DFT results

cubic InIrRhSc (No. 216) / r2SCAN / atomic volume 16.4 Å3/atom
Hf2VSi2 (P4/mbm) / r2SCAN / atomic volume 16.5 Å3/atom
hexagonal As$_3$ClO$_{12}$Sr$_5$ (No. 176) / r2SCAN / atomic volume 15.7 Å3/atom [experimental value: volume = 15.61 Å³/atom (298 K, diffraction)]
denningite-type CuMnO$_{10}$Te$_4$ / r2SCAN+U / atomic volume 15.4 Å3/atom
orthorhombic Cl$_2$S$_4$SbTl$_5$ (No. 38) / r2SCAN+rVV10 / atomic volume 30.2 Å3/atom
cubic CuIr$_2$Te$_4$ (No. 227) / r2SCAN / atomic volume 24.2 Å3/atom
Ta2Pd9Ag (P4/mmm) / r2SCAN / atomic volume 15.3 Å3/atom
trigonal As$_2$K$_3$O$_8$Y (No. 164) / r2SCAN / atomic volume 15.9 Å3/atom
orthorhombic Co$_2$MgMn$_2$O$_8$ (No. 44) / r2SCAN+U / atomic volume 10.2 Å3/atom
orthorhombic B$_2$CeOs$_2$ (No. 70) / r2SCAN / atomic volume 14.9 Å3/atom
GdOsB2 (Pnma) / r2SCAN / atomic volume 12.6 Å3/atom
monoclinic CmP$_5$ (No. 11) / r2SCAN / atomic volume 21.0 Å3/atom
orthorhombic Ag$_3$La$_2$Zn$_2$ (No. 63) / r2SCAN / atomic volume 23.1 Å3/atom
orthorhombic LiO$_4$VZn (No. 74) / r2SCAN / atomic volume 10.0 Å3/atom
tetragonal MoTa (No. 129) / r2SCAN / atomic volume 16.7 Å3/atom
triclinic C$_4$H$_{12}$O$_6$P$_2$ (No. 2) / r2SCAN+rVV10 / atomic volume 8.9 Å3/atom [experimental value: volume = 9.49 Å³/atom (297 K, diffraction)]
tetragonal HfRh$_4$Y$_3$ (No. 123) / r2SCAN / atomic volume 19.3 Å3/atom
A-site-ordered perovskite Fe4Cu3DyO12 / r2SCAN+U / atomic volume 10.0 Å3/atom [experimental value: volume = 9.78 Å³/atom (300 K, diffraction)]
orthorhombic NiSc$_3$ (No. 71) / r2SCAN / atomic volume 20.0 Å3/atom
CsOsTeO6 (Imma) / r2SCAN / atomic volume 14.8 Å3/atom
cubic Hf$_3$Sn (No. 221) / r2SCAN / atomic volume 21.5 Å3/atom
orthorhombic Au$_2$LaZn (No. 63) / r2SCAN / atomic volume 22.1 Å3/atom
tetragonal BiLa$_5$Pt$_2$ (No. 140) / r2SCAN / atomic volume 30.5 Å3/atom
rhombohedral B$_6$Fe$_2$La$_5$ (No. 166) / r2SCAN / atomic volume 17.4 Å3/atom
orthorhombic Ac$_3$LaN$_4$ (No. 65) / r2SCAN / atomic volume 20.6 Å3/atom
hexagonal Br$_4$H$_2$ScY (No. 187) / r2SCAN+rVV10 / atomic volume 20.7 Å3/atom
tetragonal Fe$_4$ScSn$_6$ (No. 121) / r2SCAN / atomic volume 20.0 Å3/atom
monoclinic IrPtS$_4$ (No. 12) / r2SCAN+rVV10 / atomic volume 17.4 Å3/atom
monoclinic AcClCrO$_4$ (No. 12) / r2SCAN / atomic volume 19.5 Å3/atom
monoclinic As$_3$GeLa$_6$S$_2$ (No. 12) / r2SCAN+rVV10 / atomic volume 28.3 Å3/atom
hexagonal AgLuSi (No. 189) / r2SCAN / atomic volume 18.9 Å3/atom
RbCdAuS2 (P2/c) / r2SCAN+rVV10 / atomic volume 26.7 Å3/atom [experimental value: RbCdAuS2 (Pcca): volume = 27.03 Å³/atom (diffraction)]